trigonal Y3Al2BN6 (P3m1, #156) by AM05 -> electron effective mass m* 0.26 m₀
hcp Au (P63/mmc, #194), -1.6% (11-20) biaxial strain by GGA-PBE -> unit cell dimension a 2.906 angstrom, c 4.795 angstrom, density ρ 18.28 g/cm3, average nearest-neighbor distance 2.906 angstrom, shortest bond length from Au to its first coordination sphere 2.906 angstrom, maximum first-shell Au–neighbour separation r_max 2.998 angstrom [experiment: unstrained Au (P63/mmc): a = 2.9, c = 4.88 Å (diffraction); unstrained Au (ccp, Fm-3m): density 19.32 g/cm³ (293 K)]
Cu3Fe (Fm-3m) by AM05 -> density of states within about 0.2 eV of the Fermi energy 0.559 states/eV per atom, average Fermi velocity 4.231 10⁵ m/s, spin polarization near the Fermi level -45.50 %, largest atomic spin magnetic moment 2.712 μ_B
tetragonal GeSiO4 (I-4, #82), uniaxial [100] strain of -1% by MACE-MPA-0 (machine-learned potential) -> cell volume per atom 16.1 A^3/atom
cubic In (Pm-3m, #221), at a pressure of 1 GPa by r²SCAN -> density of states within about 0.2 eV of the Fermi energy 0.509 states/eV per atom, average Fermi velocity 14.31 10⁵ m/s, single-crystal elastic constant C11 95.00 GPa, single-crystal elastic constant C12 20.50 GPa, single-crystal elastic constant C44 -4.99 GPa
orthorhombic TaNbO5 (Pmc21, #26), uniaxial [100] strain of -4.5% by LDA -> calculated band gap Eg 1.81 eV
tetragonal AlB3N4 (P-4m2, #115), -1.5% (110) biaxial strain by r²SCAN -> electron effective mass m* 0.45 m₀
trigonal Ge7Si (P3m1, #156) by GGA-PBE (remark: doubtful: it includes the strain energy of another functional's geometry) -> formation energy per atom 0.03 eV/atom
orthorhombic InAlO3 (Imma, #74), at a pressure of 9 GPa by PET-MAD-S 1.6 (machine-learned potential) -> cell volume per atom 9.5 A^3/atom
trigonal InGaN2 (P3m1, #156) by SevenNet-0 (machine-learned potential) (remark: without LO-TO splitting) -> top zone-centre optical mode 633 1/cm
beta-Si3N4 (P63/m), started as P63 by GGA-PBE -> energy relative to the P31c phase -0.25 meV per atom
trigonal Al3BiAsSb (P3m1, #156) by r²SCAN -> G_Hill 32.83 GPa, VRH Young's modulus 82.45 GPa, single-crystal elastic constant C11 104.7 GPa, single-crystal elastic constant C12 33.61 GPa, single-crystal elastic constant C13 28.40 GPa
orthorhombic HfZrTi2O8 (Pmm2, #25), uniaxial [001] strain of +2.4% by MACE-MPA-0+D3(BJ) (machine-learned potential) -> lowest zone-center optical phonon frequency (negative if imaginary) -121.1 1/cm
orthorhombic ZnSnN2 (Pna21, #33) by GGA-PBEsol (remark: doubtful: it includes the strain energy of another functional's geometry) -> formation energy per atom -0.07 eV/atom
WSeS (P-6m2) by LDA -> hole eff. mass (directional harmonic avg.) 0.770 m₀
rhombohedral Li2TaSbO6 (R3, #146) by GGA-PBE -> lowest zone-center optical phonon frequency (negative if imaginary) 154.6 1/cm
orthorhombic ZrCr3N4 (Cmmm, #65) by GGA-PBE (remark: not the ground state) -> cell volume per atom 9.8 A^3/atom
cubic TiCo2Hg (Fm-3m, #225), same cell size and shape as TiCo2Sn by LDA -> net spin moment 0.00 μ_B/atom
orthorhombic Ba2TiPbO6 (Amm2, #38) by SevenNet-0 (machine-learned potential) -> formation energy per atom -2.43 eV/atom
tetragonal HfGeO4 (I-4m2, #119), same cell size and shape as HfTiO4 by GGA-PBE (remark: doubtful) -> hole eff. mass (directional harmonic avg.) 3.711 m₀
TaSiC2 (P63mc), +4.5% uniaxial strain along [1-100], other dimensions held by GGA-PBEsol -> calculated band gap Eg 0.00 eV
monoclinic NiSbTe4 (P2/m, #10), -1.6% (010) biaxial strain by GGA-PBEsol -> calculated band gap Eg 0.00 eV
HfLiTeSe (R3m), at 8 GPa by GGA-PBEsol -> unit cell dimension a 3.666 angstrom, c 19.60 angstrom, density ρ 8.560 g/cm3, average nearest-neighbor distance 2.597 angstrom, mean bond length between the Li site and its 6 nearest neighbours 2.628 angstrom
Sn2GeTe6, isolated sheet by GGA-PBEsol -> density of states within about 0.2 eV of the Fermi energy 0.700 states/eV per atom
tetragonal BaLiTeF (P4/nmm, #129), -1.6% (110) biaxial strain by GGA-PBEsol -> out-of-plane strain normal to (110) 1.359 %
monoclinic GeSi3C3Sn (Pm, #6) by WC -> density of states within about 0.2 eV of the Fermi energy 0.106 states/eV per atom
rhombohedral RuNi3Si4 (R3, #146) by GGA-PBEsol -> density of states within about 0.2 eV of the Fermi energy 0.331 states/eV per atom
orthorhombic RbZnVF6 (Imma, #74) by r²SCAN -> net spin moment 0.22 μ_B/atom
rhombohedral Bi2Te3 (R-3m, #166), +0.75% (0001) biaxial strain by LDA -> strain energy 0.797 meV per atom, ⟨σ∥⟩ (tension positive) 0.508 GPa
orthorhombic Mn2PtPdNi4 (Pmmm, #47) by MACE-MPA-0 (machine-learned potential) -> formation energy per atom -0.18 eV/atom
trigonal Li2MnF6 (P-3m1, #164), +1% (0001) biaxial strain by GGA-PBEsol -> cell volume per atom 10.3 A^3/atom [experiment: unstrained Li2MnF6 (P-3m1): volume 10.44 Å³/atom (diffraction)]
SrSnNbTiO6 (F-43m) by r²SCAN -> calculated band gap Eg 0.00 eV